Computed values

| Crystal | Symmetry | System | Theory | Result | observed |
|---|---|---|---|---|---|
| BiISr₂ | No. 166 | temperature: 300 | r²SCAN+rVV10 | r2SCAN BTE lattice thermal conductivity along c at 300 K 0.87 W/m·K | - |
| CsInSe₂ | No. 15 | temperature: 300 | r²SCAN+rVV10 | r2SCAN BTE lattice thermal conductivity along c at 300 K 0.28 W/m·K | - |
| ScSiSe3 | P-31m | temperature: 300 | r²SCAN+rVV10 | r2SCAN BTE lattice thermal conductivity along c at 300 K 1.83 W/m·K | - |
| calcite-type aluminum orthoborate | No. 167 | temperature: 300 | r2SCAN meta-GGA | r2SCAN BTE lattice thermal conductivity along c at 300 K 42.56 W/m·K | - |
| chalcopyrite beryllium silicon nitride | - | temperature: 300 | r2SCAN meta-GGA | r2SCAN BTE lattice thermal conductivity along c at 300 K 205.03 W/m·K | - |
| scandium borate | No. 63 | temperature: 300 | r2SCAN meta-GGA | r2SCAN BTE lattice thermal conductivity along c at 300 K 17.42 W/m·K | ScBO3 (R-3c): thermal conductivity 23 W/(m K) (along c, 300 K, absolute steady-state longitudinal heat flow) |
| PtSeSn | No. 29 | temperature: 300 | r2SCAN meta-GGA | r2SCAN BTE lattice thermal conductivity along c at 300 K 10.97 W/m·K | - |
| AlCsMgP₂ | No. 66 | temperature: 300 | r2SCAN meta-GGA | r2SCAN BTE lattice thermal conductivity along c at 300 K 6.71 W/m·K | - |
| silicon telluride | No. 12 | temperature: 300 | r²SCAN+rVV10 | r2SCAN BTE lattice thermal conductivity along c at 300 K 0.45 W/m·K | - |
| BeLi₂S₄Si | No. 82 | temperature: 300 | r2SCAN meta-GGA | r2SCAN BTE lattice thermal conductivity along c at 300 K 17.37 W/m·K | - |
| BaBiKO₇U | No. 74 | temperature: 300 | r2SCAN meta-GGA | r2SCAN BTE lattice thermal conductivity along c at 300 K 1.35 W/m·K | - |
| BeS₂Zn | No. 122 | temperature: 300, grain: 20 | r2SCAN meta-GGA | r2SCAN BTE lattice thermal conductivity along c at 300 K 20.96 W/m·K | - |
| chalcopyrite MgSb₂Sn | - | temperature: 300 | r2SCAN meta-GGA | r2SCAN BTE lattice thermal conductivity along c at 300 K 10.01 W/m·K | - |
| ZnBeO2 | I-42d | temperature: 300 | r2SCAN meta-GGA | r2SCAN BTE lattice thermal conductivity along c at 300 K 23.47 W/m·K | - |
| PtSSi | No. 29 | temperature: 300 | r²SCAN+rVV10 | r2SCAN BTE lattice thermal conductivity along c at 300 K 44.31 W/m·K | - |
| MgP₂Sn | No. 115 | temperature: 300 | r²SCAN+rVV10 | r2SCAN BTE lattice thermal conductivity along c at 300 K 22.10 W/m·K; Δκ_L/κ_L from natural to isotopically pure composition (r2SCAN+vdW, 300 K) 6.9 % | - |
| AlB₂CoO₆ | No. 148 | temperature: 300, grain: 20 | r2SCAN meta-GGA | r2SCAN BTE lattice thermal conductivity along c at 300 K 40.99 W/m·K | - |
| Co₃O₆Y | No. 12 | temperature: 300 | r2SCAN meta-GGA | r2SCAN BTE lattice thermal conductivity along c at 300 K 17.85 W/m·K | - |
| Cd₂HgSe₄Zn | No. 111 | temperature: 300 | r²SCAN+rVV10 | r2SCAN BTE lattice thermal conductivity along c at 300 K 1.39 W/m·K | - |
| rhombohedral yttrium oxyfluoride | - | temperature: 300 | r2SCAN meta-GGA | r2SCAN BTE lattice thermal conductivity along c at 300 K 5.84 W/m·K | - |
| ZnGa2GeN4 | I-4 | temperature: 300 | r2SCAN meta-GGA | r2SCAN BTE lattice thermal conductivity along c at 300 K 85.70 W/m·K | - |
| ZnGa2GeP4 | I-42m | temperature: 300 | r²SCAN+rVV10 | r2SCAN BTE lattice thermal conductivity along c at 300 K 59.45 W/m·K; Δκ_L/κ_L from natural to isotopically pure composition (r2SCAN+vdW, 300 K) 9.8 % | - |
| ZnO | P42/mnm | temperature: 300 | r2SCAN meta-GGA | r2SCAN BTE lattice thermal conductivity along c at 300 K 28.84 W/m·K; ratio of lattice thermal conductivity to coefficient of linear thermal expansion at 300 K (r2SCAN) 7.70 MW/m | ZnO (P63mc): thermal conductivity 54 W/(m K) (single crystal, along c, 300 K) |
| MoO3 | I23 | temperature: 300 | r2SCAN meta-GGA | r2SCAN BTE lattice thermal conductivity along c at 300 K 5.06 W/m·K | - |
| titanium dioxide | No. 12 | temperature: 300 | r2SCAN meta-GGA | r2SCAN BTE lattice thermal conductivity along c at 300 K 4.23 W/m·K | TiO2 (phase not stated): thermal conductivity 12.6 W/(m K) (along c, 309 K) |
| C₂PtRb₂ | No. 91 | temperature: 300 | r2SCAN meta-GGA | r2SCAN BTE lattice thermal conductivity along c at 300 K 0.74 W/m·K | - |
| Be₂MgS₃ | No. 36 | temperature: 300 | r²SCAN+rVV10 | r2SCAN BTE lattice thermal conductivity along c at 300 K 25.56 W/m·K | - |
| aluminum niobate | No. 109 | temperature: 300 | r2SCAN meta-GGA | r2SCAN BTE lattice thermal conductivity along c at 300 K 5.54 W/m·K | AlNbO4 (C2/m): thermal conductivity 2 W/(m K) (polycrystal, 90.6% dense, 298 K, laser flash with DSC heat capacity) |
| BCoO₃ | No. 167 | temperature: 300 | r2SCAN meta-GGA | r2SCAN BTE lattice thermal conductivity along c at 300 K 64.60 W/m·K | - |
| MgMoN₄W | No. 10 | temperature: 300 | r2SCAN meta-GGA | r2SCAN BTE lattice thermal conductivity along c at 300 K 31.00 W/m·K; lattice thermal conductivity enhancement on isotopic purification at 300 K (r2SCAN) 13.3 % | - |
| As₃Hg₂P | No. 4 | temperature: 300 | r2SCAN meta-GGA | r2SCAN BTE lattice thermal conductivity along c at 300 K 0.70 W/m·K | - |
| Er₂HfS₅ | No. 12 | temperature: 300 | r²SCAN+rVV10 | r2SCAN BTE lattice thermal conductivity along c at 300 K 5.94 W/m·K | - |